vacancy-ordered double perovskite HfRb2Cl6; PBEsol; average volume per atom: 28.6 Å³ per atom
Cd5SSe4 (space group R3m), +3% biaxial strain in the (001) plane; MACE-MPA-0 (machine-learned potential); average volume per atom: 30.5 Å³ per atom
rhombohedral Al2In2BN5 (space group R3m, No. 160), at 12 GPa; PET-OMat-S (machine-learned potential); average volume per atom: 11.0 Å³ per atom
monoclinic Be5HgTe6 (space group Cm, No. 8); r2SCAN; average volume per atom: 24.5 Å³ per atom
orthorhombic Ni2Pd (space group Immm, No. 71), -0.75% [001] uniaxial strain; MACE-MPA-0 (machine-learned potential); average volume per atom: 12.5 Å³ per atom
Zn2STe (space group P3m1); PBEsol+D3; average volume per atom: 22.7 Å³ per atom
CuAu-type InCuSe2, +1% (001) biaxial strain; r2SCAN; average volume per atom: 24.8 Å³ per atom; vs observed: unstrained InCuSe2 (I-42d): volume = 24.24 Å³/atom (diffraction)
trigonal YLaO3 (space group P-3m1, No. 164), +2.4% (0001) biaxial strain; LDA; average volume per atom: 14.4 Å³ per atom
hexagonal ordered Ti0.5Zr0.5N (space group P-6m2, No. 187); PET-OMat-S (machine-learned potential); average volume per atom: 10.9 Å³ per atom
monoclinic PtZrHfP (space group P21/m, No. 11); PBE; average volume per atom: 18.2 Å³ per atom
monoclinic AlB7N8 (space group Cm, No. 8), at 2 GPa; PBE+D3(BJ); average volume per atom: 8.9 Å³ per atom
rhombohedral Fe2InYO6 (space group R32, No. 155); SevenNet-0 (machine-learned potential); average volume per atom: 11.7 Å³ per atom
tetragonal WRbN2F (space group P4/mmm, No. 123); optB86b-vdW; average volume per atom: 13.8 Å³ per atom
cubic Cu (space group Fm-3m, No. 225), -1% (001) biaxial strain; PBE; average volume per atom: 12.0 Å³ per atom; vs observed: unstrained Cu (Fm-3m): volume = 11.79 Å³/atom (293 K, diffraction)
orthorhombic BiInCu6 (space group Pmm2, No. 25), +1.5% (001) biaxial strain; PET-MAD-S 1.6 (machine-learned potential); average volume per atom: 15.0 Å³ per atom
orthorhombic ordered FeSe0.75Te0.25 (space group Pmm2, No. 25), +1% (001) biaxial strain; PBEsol; average volume per atom: 15.6 Å³ per atom